DFT results

Cu₁₆In₈Al₇ReS₃₂ in P4̄ by r2SCANh => formation enthalpy -0.79 eV atom⁻¹
Fe₉Zn in P4/mmm by DFT (r2SCAN) => formation enthalpy 0.01 eV atom⁻¹
Ra₃Ti₂O₇ in I4/mmm, non-spin-polarized by DFT (r2SCAN) => formation enthalpy -3.20 eV atom⁻¹
WSb2O6 in P21 by r2SCANh => formation enthalpy -1.80 eV atom⁻¹
Ni2RhGe3 in Cmmm by DFT (r2SCAN) => formation enthalpy -0.24 eV atom⁻¹
MoTe₂ in P6̄2c by r2SCAN+D4 => formation enthalpy -0.29 eV atom⁻¹ [expt.: MoTe2 (P21/m): formation enthalpy -84 kJ/mol (powder, 298.15 K, quoted from O'Hare and Hope)]
Zn₂SCl₂ in I4̄m2 by DFT (r2SCAN) => formation enthalpy -1.21 eV atom⁻¹
Ba5Ta2O10 in C2 by DFT (r2SCAN) => formation enthalpy -3.17 eV atom⁻¹
WO₃ in P31m by hybrid DFT (HSE06) => formation enthalpy -2.11 eV atom⁻¹ [expt.: WO3 (yellow, P21/c): formation enthalpy -840 kJ/mol, or -2.18 eV/atom (298 K)]
NaY2BiS2 in P-3m1 by DFT (r2SCAN) => formation enthalpy -1.75 eV atom⁻¹
TbYAs₂ in P4/mmm by r2SCAN+rVV10 => formation enthalpy -1.84 eV atom⁻¹
A15 Ta₃Sn by DFT (PBEsol) => formation enthalpy -0.08 eV atom⁻¹
Ir₃Sn₇ in Im3̄m by DFT (r2SCAN) => formation enthalpy -0.25 eV atom⁻¹
Zr₃SeS in P4/nmm by r2SCAN+D4 => formation enthalpy -1.33 eV atom⁻¹
MgFe6Sn6 in Immm by DFT (r2SCAN) => formation enthalpy 0.07 eV atom⁻¹
Zn2Ge3O8 in Cc by DFT (r2SCAN) => formation enthalpy -1.73 eV atom⁻¹
Be4TiN4 in C2/c by DFT (r2SCAN) => formation enthalpy -1.24 eV atom⁻¹
La₂AlB₁₀ in I4̄m2 by DFT (r2SCAN) => formation enthalpy -0.56 eV atom⁻¹
Al₁₆O₂₃ in P1 by DFT (r2SCAN) => formation enthalpy -3.19 eV atom⁻¹
CsRb3MgBr6 in R-3c by r2SCAN+rVV10 => formation enthalpy -1.93 eV atom⁻¹
GaAlO2 in R-3m by DFT (r2SCAN) => formation enthalpy -2.41 eV atom⁻¹
SnGeO2F4 in P21/c by r2SCAN+rVV10 => formation enthalpy -2.31 eV atom⁻¹
IrAuSn₂ in P3̄m1 by r2SCAN+rVV10 => formation enthalpy -0.23 eV atom⁻¹
InGaN2 in Pna21 by hybrid DFT (HSE06) => formation enthalpy -0.23 eV atom⁻¹
Mg₂Si₂AsP₃ in C2 by hybrid DFT (HSE06) => formation enthalpy -0.47 eV atom⁻¹
GaZrS3Br in R-3 by r2SCAN+rVV10 => formation enthalpy -1.25 eV atom⁻¹
KAl₄O₂N₃ in P4̄m2 by r2SCAN+rVV10 => formation enthalpy -2.06 eV atom⁻¹
RuIrSb₂Te₂ in P2₁ by DFT (r2SCAN) => formation enthalpy -0.31 eV atom⁻¹
NaBa₂YTi₄O₁₂ in P2/c by hybrid DFT (HSE06) => formation enthalpy -3.19 eV atom⁻¹
Zr4MoGe3 in I4/mcm by DFT-LDA => formation enthalpy -0.78 eV atom⁻¹
CaRuGe₃ in Pm3̄n by DFT (r2SCAN) => formation enthalpy -0.44 eV atom⁻¹
KCa₇GaSn₆Te₇O₄₂ in P3 by r2SCAN+rVV10 => formation enthalpy -1.98 eV atom⁻¹